r2SCAN+rVV10 predicts that monoclinic Si<sub>3</sub>S<sub>4</sub> (C2) has a density of 2.33 g/cm³, an energy above competing phases of 31 meV/atom and a cohesive energy of 4.44 eV/atom. r²SCAN gives monoclinic Co<sub>2</sub>NbTe<sub>6</sub> (C2/m) a formation energy of -0.26 eV/atom. r2SCAN+rVV10 gives MoSe4 (P21) a volume of 27.0 Å³/atom. r2SCANh gives monoclinic NbPO<sub>5</sub> (niobyl phosphate) (C2) a volume of 11.0 Å³/atom. Experiment gives NbPO5 (P4/n) a volume of 11.97 Å³/atom (diffraction).